We ran PBEsol on AuIn (Cmmm) (at 4.5 GPa) and found that its volume is 19.3 Å³/atom.
When wurtzite InN (No. 186) ((11-20) in-plane biaxial strain of -1.5%) is calculated with PBEsol, the strain normal to the (11-20) plane is 1.444 %.
When Sn3Hf3P5N3 (No. 174) is calculated with PBEsol, the calculated band gap is 0.00 eV.
When AgZn2GaS4 (No. 31) (in the AgCd2GaS4 lattice) is calculated with SCAN, the calculated smallest direct gap is 1.565 eV.
When Se (No. 152) ((0001) in-plane biaxial strain of +2.4%) is calculated with GLLB-SC, the calculated smallest direct gap is 1.279 eV. In experiments on unstrained Se (P3221), the smallest direct gap is 1.95 eV (at an unstated temperature).
When SrGa4 (No. 139) is calculated with r2SCAN, the volume is 21.0 Å³/atom. Experimentally, it has a volume of 21.22 Å³/atom (120 K, diffraction).
When ordered HgS0.5Se0.5 (No. 156) is calculated with PET-OMat-S (machine-learned potential), the shear modulus (Hill average) is 15.47 GPa, the Young's modulus (Hill average) is 41.50 GPa, the elastic constant C11 is 64.98 GPa, the elastic constant C12 is 36.40 GPa, the elastic constant C13 is 28.05 GPa and the elastic constant C33 is 77.18 GPa.
We ran PBE on PdNi7Ge7Si (No. 6) ((001) in-plane biaxial strain of -0.8%) and found that its density of states within about 0.4 eV of the Fermi level is 0.350 states/eV per atom, its energy relative to the unstrained cell is 1.352 meV/atom and its mean in-plane stress, positive in tension is -1.792 GPa.
When HfGe3Si2N8 (Pm) is calculated with PBE, the density is 5.270 g/cm³, the mean distance to the nearest neighbour is 1.814 Å, the lattice constant a is 8.105 Å, the lattice constant b is 3.098 Å, the lattice constant c is 8.108 Å and the β of the conventional cell is 119.1 °.
We ran PBE on ordered Cd0.5Hg0.5Se (No. 156) and found that its lowest optical phonon at the zone centre (negative if imaginary) is 27.85 cm⁻¹.
When alpha-Mg2SiO4 (pressurized to 7.5 GPa) is calculated with PBE, the electron effective mass is 0.42 m_e.
When ordered Ga0.5Al0.5P (No. 115) ((001) in-plane biaxial strain of +1%) is calculated with revPBE, the volume is 21.7 Å³/atom.